First-principles data

compound; space group; case; functional; remark; result; lab value
LuBiH2O2S2; Pm; -; MACE-MPA-0 (machine-learned potential); -; lowest Γ-point phonon frequency excluding acoustic modes (imaginary reported as negative) 53.55 cm-1; -
Cu2CdSiTe4; Ama2; -; PBEsol+D3(BJ); -; "hole eff. mass (directional harmonic avg.) 0.129 m₀; relative energy E_rel (reference: I-42m ordering) 25.97 meV/atom"; -
CoCuIn; I4mm; under 12 GPa pressure; MACE-MPA-0 (machine-learned potential); -; mean atomic volume 13.3 Å³ per atom; -
NaNCO; R-3; -; r2SCAN+D3(BJ); -; calculated energy gap 5.51 eV; -
Ru3CoCu6Al2; Cm; -; DFT-PBEsol; -; magnetic moment 0.17 μB/atom; -
F; C2/m; -; r2SCAN-L; -; average electron effective mass 1.95 m₀; -
MoCo3; P4/mmm; -; MACE-MPA-0 (machine-learned potential); -; enthalpy of formation 0.08 eV per atom; MoCo3 (P63/mmc): formation enthalpy -21.2 kJ/mol, or -0.05493 eV/atom (298 K, solid-electrolyte emf data)
Sc3Se2S2; C2/m; +2% uniaxial strain parallel to [010]; PET-OMat-S (machine-learned potential); -; mean atomic volume 22.7 Å³ per atom; -
Sc3GaAl4N8; Cm; +2% biaxial strain in the (010) plane; MACE-MPA-0+D3(BJ) (machine-learned potential); -; mean atomic volume 12.1 Å³ per atom; -
CsAsS3; Immm; -; M06-SX; -; calculated direct gap Eg,dir 2.995 eV; -
BiTe; P6_3/mmc; -; WC; -; average vF 4.687 10⁵ m/s; -
CaYB2S6; R-3; at 2 GPa; CHGNet 0.3.0 (machine-learned potential); doubtful: it relaxed to a cell whose proportions differ from the given one's by over 8%; mean atomic volume 21.4 Å³ per atom; -
Co2CuAl4; C2/m; -; DFT-r2SCAN; -; calculated energy gap 0.00 eV; -
ScAsO3; R3m; -; r2SCAN+D3(BJ); -; calculated direct gap Eg,dir 4.878 eV; -
ScPt6Ag; P4/mmm; -; SevenNet-l3i5 (machine-learned potential); -; "Hill shear modulus 60.85 GPa; Young's modulus (Voigt–Reuss–Hill average) 165.7 GPa; stiffness matrix element C11 252.7 GPa; stiffness matrix element C12 178.3 GPa; stiffness matrix element C13 169.7 GPa; stiffness matrix element C33 258.0 GPa"; -
C8H6N2O2Se4; P-1; (100) biaxial strain, ε = +1.6%; HSE06+D3(BJ); -; calculated energy gap 1.32 eV; -
beta-KrF2; P42/mnm; -; rVV10; -; calculated energy gap 2.35 eV; -
ordered TiPtSi0.5Ge0.5; P2_1/m; under 8 GPa pressure; GAM; doubtful: the average over energy may be far from the value at the Fermi level itself, and can even change the other way; density of states N(E) averaged over approximately EF ± 0.4 eV 0.439 states/eV per atom; -
ordered MgHf0.5Zr0.5CoGa; P-4m2; using the Mg2HfZrRh2Ga2 cell parameters; PBEsol+SOC; -; "density of states N(E) averaged over approximately EF ± 0.2 eV 0.749 states/eV per atom; largest local magnetic moment (spin contribution) 0.823 μ_B; largest single-atom μ_orb (magnitude) 0.075 μ_B"; -
Sr3Al2In4; C2/m; -; DFT-PBEsol; -; "mass density 5.113 g/cm³; mean nearest-neighbour distance 2.969 Å; unit-cell edge length a 11.67 Å; length of lattice vector b 4.864 Å; unit-cell edge length c 9.355 Å; lattice parameter β (conventional cell) 108.4 °"; -
ZrNbAg6; Amm2; -; DFT-PBEsol; -; enthalpy of formation 0.17 eV per atom; -
Ni5Pd; P4/mmm; spins ferromagnetic; DFT-r2SCAN; -; calculated energy gap 0.00 eV; -
Zr3Pt2NiSi3; Imm2; -; DFT-HSE06; -; calculated direct gap Eg,dir 1.411 eV; -
Ru3Rh2Co2; R-3m; -; MACE-MPA-0 (machine-learned potential); -; lowest Γ-point phonon frequency excluding acoustic modes (imaginary reported as negative) 59.00 cm-1; -